| Crystal | Space group | System | Theory | Remark | V/N [Å³ per atom] | measured |
|---|---|---|---|---|---|---|
| AuAg2S2 | C2/m | - | PET-OMat-S (machine-learned potential) | doubtful: it relaxed to a cell whose proportions differ from the given one's by over 8% | 23 | - |
| C10H8N2S2 | P2_1/c | external pressure of 1.5 GPa | rVV10 | - | 10 | C10H8N2S2 (P21/c) at ambient pressure: volume 10.94 Å³/atom (153 K, diffraction) |
| Mg3Y4Ga | P4/mmm | +4.5% biaxial strain in the (001) plane | PET-OMat-S (machine-learned potential) | - | 27 | - |
| Mg2Zn3SSe4 | R3m | - | DFT-r2SCAN | - | 23 | - |
| Rh2ZnPdBi8 | Fmmm | - | DFT-PBEsol | - | 25 | - |
| PtNiCu3Al5 | P4mm | - | DFT-HSE06 | - | 13 | - |
| TiTaSTe3 | P3m1 | - | rVV10 | - | 26 | - |
| Cr6InP | Pm-3 | - | DFT-r2SCAN | - | 12 | - |
| GaSb4P2As3 | R3m | - | DFT-PBEsol | - | 31 | - |
| SrRuFeO6 | P-31c | (0001) biaxial strain, ε = -1.5% | DFT-PBEsol | doubtful | 13 | - |
| RhPdAs | P-62m | +2% uniaxial strain along [0001] | DFT-r2SCAN | - | 15 | - |
| Re2SiGe | P2_1 | - | DFT-PBEsol | - | 14 | - |
| Mg4ZrAg5 | P4/mmm | - | DFT-r2SCAN | - | 18 | - |
| KAgHgS2 | C2/m | (010) biaxial strain, ε = -3% | DFT-r2SCAN | - | 26 | - |
| UBi2O6 | P-3m1 | (0001) biaxial strain, ε = +1% | DFT-r2SCAN | - | 14 | - |
| Hf3N4 (trihafnium tetranitride) | Pnma | - | MACE-MPA-0 (machine-learned potential) | - | 12 | Hf3N4 (I-43d): volume 10.75 Å³/atom (diffraction) |